HSE06+D3 run on Eu₃S₄ (europium(II,III) sulfide) [I4̄3d] finished: spin magnetic moment of Eu = 6.36 μ_B
PBE0 run on chrysoberyl (beryllium aluminate) finished: compression modulus = 238 GPa [expt.: bulk modulus = 240 GPa (single crystal, aggregate average of measured single-crystal elastic constants)]
vdW-DF3-opt2 run on CaZn₂N₂ [P3̄m1] finished: cell length a = 3.441 angstrom, unit-cell edge length c = 5.972 angstrom [expt.: a = 3.464, c = 6.01 Å (powder X-ray diffraction)]
rVV10 run on Eu₂ZnGe₂OS₆ [P4̄2₁m] finished: cell length a = 9.420 angstrom, unit-cell edge length c = 6.163 angstrom [expt.: a = 9.397, c = 6.159 Å (powder XRD)]